crystal  space group  case  lab value  method  E$_{form}$ [eV per atom]
ordered GeS0.25Se0.25Te0.5  No. 11  free-standing 2D crystal, 1-layer-thick film  -  rev-vdW-DF2  -0.1
L12 AuCu3  Pm-3m  -  formation enthalpy = -29 kJ/mol (320 K)  PBEsol  0.0
InGaAlAs3  Imm2  -  -  PET-OMAD-S+D3(BJ) (machine-learned potential)  -0.2
sulvanite-type copper tantalum sulfide  P-43m  -  -  PBE  -0.6